compound  space group  case  method  remark  result  experimental value
orthorhombic V₂Mn₃O₈  -  -  Boltzmann equation in r²SCAN+U  -  share of the lattice thermal conductivity that is tunnelling between modes at 300 K by the Boltzmann equation in r2SCAN+U 11.62 %; mean width of the phonons, as a share of their frequency, at 300 K by the Boltzmann equation in r2SCAN+U 2.81 %  -
Co₂Si  Pnma  -  r²SCAN  -  density 7.74 g/cm³; energy above competing phases 4 meV/atom; cohesive energy 5.02 eV/atom; states at Fermi level 0.47 per eV per atom  density = 7.28 g/cm³ (273 K)
Sc₅Si₂Bi₂  Cmce  -  r²SCAN  -  bulk modulus 73 GPa  -
FeTiO3  P-1  -  r²SCAN+U  -  lowest optical vibration 171 cm⁻¹  -
cubic perovskite FeSrO₃  -  -  r²SCAN  -  largest atomic moment 3.21 μB; magnetisation 0.82 T; size of the spin polarisation at Fermi level 13 %; lead of parallel spins over the best other order 7 meV per magnetic atom  ordered moment = 2.7 μB (cubic perovskite, for Fe, spiral order, near-stoichiometric oxygen), saturation moment per atom = 0.7 μB (in a saturating field, 4 K, pulsed-field magnetization along [111])
PtMn₇N₂  P4/mmm  -  r²SCAN+DMFT at 600 K with no U on the anions and a fixed double counting  -  daylight transmittance of a metal's 10 nm film by DMFT 27 %; paramagnet's gap in DMFT's optics 0.0 eV; weight of the conductivity under 0.5 eV by DMFT, as a share of the bands' 39 %; absorption coefficient at 5000 nm by DMFT 21.6 per μm; reflectance at 5000 nm by DMFT 79 %; solar absorptance of a flat surface by DMFT 42.6 %  -
Co₃Fe₁₃  P4/mmm  -  r²SCAN  -  net magnetic moment 2.5 μB/atom  -
Sn₂Fe₅B  I4/mcm  -  r²SCAN  -  ratio of the second-greatest to the greatest of the three principal plasma energies 1; share of sunlight that a flat surface absorbs 38 %; transmittance of daylight through a film 10 nm thick 25 %; plasmonic quality −ε1/ε2 at 633 nm 0.32; reflectance at 633 nm 61 %; contrast of the reflectance between polarisations at 633 nm 3 points  -
CuNa₂As  Cmcm  -  HSE06  -  calculated band gap 1.3 eV  -
MnCaTe₂  R3̄m  -  r²SCAN  -  formation energy -1.2 eV/atom  -
AgLiGeF₆  P3̄1c  wavelength: 193, thickness: 2000, diameter: 50, bias: 3, gap: HSE06, bands: semilocal, hole mobility: 0.68  a device simulation on DFT inputs  with an input set by hand  mobility of holes in the photodiode 0.7 cm²/(V s)  -
V₃Ba₂O₉  P2₁  -  r²SCAN+U  -  largest atomic moment 0.72 μB; magnetisation 0.00 T; lead of parallel spins over the best other order -2 meV per magnetic atom  -
Zn₂CdMgSe₄  I4̄2m  -  ensemble Monte Carlo (on r²SCAN's valleys corrected by HSE06)  -  fall of the electrons' velocity between the field of its maximum and twice that field 31 %; maximum drift velocity of electrons 1.80 10⁷ cm/s; field at which electrons reach 90% of their maximum velocity 31 kV/cm; electron mobility along the field by Monte Carlo 620 cm²/(V s); field at the electrons' peak velocity 40 kV/cm; mean energy of electrons at 100 kV/cm 1.087 eV  -
PdIn2  Fm-3m  (110) surface  r²SCAN  -  surface energy 0.9 J/m2  -
GaFe₃Ge₂  P6/mmm  -  r²SCAN  -  lowest plasma frequency of any direction 2.25 eV; highest plasma frequency of any direction 3.07 eV; plasma frequency along a 2.25 eV; plasma frequency along b 2.25 eV; plasma frequency along c 3.07 eV; root-mean-square Fermi velocity 3.46 10⁵ m/s  -
LaTeI  Pnma  wavelength: 193, thickness: 2000, diameter: 50, bias: 3, gap: HSE06, bands: semilocal  AMSET (on r²SCAN's bands)  -  mobility of electrons in the photodiode 6.6 cm²/(V s); mobility of holes in the photodiode 5.5 cm²/(V s)  -
CaHBr  P4/nmm  -  HSE06  -  calculated band gap 5.2 eV  -
PdK₂P₂  Cmcm  -  ensemble Monte Carlo (on r²SCAN's valleys corrected by HSE06)  -  electron mobility along the field by Monte Carlo 8 cm²/(V s); mean energy of electrons at 100 kV/cm 0.041 eV; mean velocity of electrons over their first 50 nm at 100 kV/cm 0.08 10⁷ cm/s; drift velocity of electrons at 100 kV/cm 0.08 10⁷ cm/s  -
kagome-staircase V₂Co₃O₈  -  -  r²SCAN  -  density 4.79 g/cm³; energy above competing phases 1 meV/atom; cohesive energy 5.51 eV/atom  density = 4.7 g/cm³ (orthorhombic)
RhSc₆Te₂(112̄0) surface  P6̄2m  -  r²SCAN  -  surface energy 0.9 J/m2  -
Zr₅Mg₂O₁₂  P1̄  -  HSE06  -  calculated least direct gap 5.73 eV; calculated band gap with spin-orbit coupling 5.71 eV  -
GaMo4Te4Se4  F-43m  -  time-dependent r²SCAN  -  main peak of electron energy loss by TDDFT 19.6 eV  -
Zr₂LiSb₃  P4̄m2  -  r²SCAN+rVV10  -  net magnetic moment 0.0 μB/atom  -
Ag2In2Te3S  C2  -  AMSET without the carriers' screening of phonons (r²SCAN's bands fitted to HSE06's, with spin-orbit coupling)  -  share of polar phonons in the pure crystal's scattering of holes at 600 K 92 %; ratio of the best axis's peak power factor with holes at 600 K by AMSET to the worst axis's at that doping 1.4; peak power factor with holes at 600 K by AMSET along the best axis 14.5 μW/(cm K²); conductivity with 10¹⁹ holes per cm³ at 600 K by AMSET 32 S/cm; mobility with 10¹⁹ holes per cm³ at 600 K by AMSET 20 cm²/(V s)  -
Th₂SeI₂  R3̄m  -  r²SCAN+D4  -  formation energy -1.4 eV/atom  -
Ba₂Ge₅Si₃O₁₈(0001) surface  P6̄  -  r²SCAN  may be polar  surface energy 1.4 J/m2  -
ZnMgTeSe(010) surface  Pca2₁  -  r²SCAN  -  surface energy 0.3 J/m2  -
Au₃NaO₄  Pm3̄n  -  r²SCANh  -  formation energy -0.4 eV/atom  -
MoLuO₄  P2/c  -  r²SCAN0  -  calculated band gap 2.7 eV  -
ZnCo₂Lu₂  Cmmm  -  r²SCAN+DMFT at 600 K with a fixed double counting, paramagnetic, with an assumed rate for phonons  with mostly assumed scattering  resistivity at 600 K by DMFT 52.1 μΩ cm; paramagnet's Seebeck coefficient at 600 K by DMFT -21 μV/K  -
TaNd₃O₇  Cmcm  -  BSE on r²SCAN  -  linear dichroism of the O K edge 1.95 Mb; depth of the O K edge's first peak under the conduction band by the Bethe-Salpeter equation 1.3 eV  -
Aurivillius-phase Ta₂Bi₂BaO₉(105) surface  I4/mmm  -  r²SCAN  -  surface energy 0.9 J/m2  -